[rVV10] In2TeS4 (C2/m), -0.75% biaxial strain in the (001) plane: atomic volume = 26.6 Å³/atom
[SOGGA] BiNa2Cs (Fm-3m): atomic volume = 33.2 Å³/atom
[MACE-MPA-0 (machine-learned potential)] La6LuScO2 (Fm-3m), -1% biaxial strain in the (001) plane: atomic volume = 26.9 Å³/atom
[HSE06 hybrid DFT] ordered Ga0.5Al0.5BN2 (Pm), +3% biaxial strain in the (010) plane: atomic volume = 8.5 Å³/atom
[HSE12s] Al2Rh3Mo (P4/mmm): atomic volume = 13.3 Å³/atom
[HSE06 hybrid DFT] ZnPt2Ir (P4/mmm): atomic volume = 14.4 Å³/atom
[PET-OMat-S (machine-learned potential)] Zr2Ta3Sc (P-62m): atomic volume = 20.6 Å³/atom
[r2SCAN meta-GGA] MoSi2-type Ni2Ta: atomic volume = 12.9 Å³/atom; vs experiment: volume = 13.11 Å³/atom (diffraction)
[SOGGA] CdBe2STe2 (C222): atomic volume = 20.4 Å³/atom
[MACE-MPA-0 (machine-learned potential)] Al2CO (P-4m2): atomic volume = 11.3 Å³/atom
[HSE06 hybrid DFT] HfPd6Cd (P4/mmm): atomic volume = 16.0 Å³/atom
[r2SCAN meta-GGA] Si2Se3S (C2): atomic volume = 25.4 Å³/atom
[optB88-vdW] HfTe2 (P63mc), +1% biaxial strain in the (0001) plane: atomic volume = 32.7 Å³/atom
[r2SCAN meta-GGA] fergusonite NbLaO4 (C2/c), +2% biaxial strain in the (010) plane: atomic volume = 14.3 Å³/atom; vs experiment: unstrained NbLaO4 (C2/c): volume = 13.85 Å³/atom (diffraction)
[DFT (PBEsol)] Ruddlesden-Popper Sr2TiO4 (I4/mmm): atomic volume = 13.4 Å³/atom; vs experiment: volume = 13.58 Å³/atom (diffraction)
[r2SCAN meta-GGA] CaWO4 (P2/c), -0.8% biaxial strain in the (100) plane: atomic volume = 12.6 Å³/atom; vs experiment: unstrained CaWO4 (I41/a): volume = 13.03 Å³/atom (diffraction)
[r2SCAN meta-GGA] In3CuP2S2 (P-4m2): atomic volume = 23.5 Å³/atom
[AM05] MgMoN2 (P63/mmc): atomic volume = 9.5 Å³/atom; vs experiment: volume = 9.68 Å³/atom (298 K, diffraction)
[MACE-MPA-0 (machine-learned potential)] Pd6Ge2Si (P-62m): atomic volume = 15.1 Å³/atom
[HSE06 hybrid DFT] CrTiNa2Te4 (P2/m): atomic volume = 27.0 Å³/atom
[HSE06 hybrid DFT] cubic BAs (F-43m), +1% biaxial strain in the (110) plane: atomic volume = 13.8 Å³/atom; vs experiment: unstrained BAs (F-43m): volume = 13.63 Å³/atom (diffraction)
[AM05] InMo2C (R3m): atomic volume = 14.2 Å³/atom
[r2SCAN meta-GGA] HfNbVN3 (Cm): atomic volume = 10.5 Å³/atom
[vdW-DF3-opt2] AlZn2Ti3 (P4/mmm): atomic volume = 15.3 Å³/atom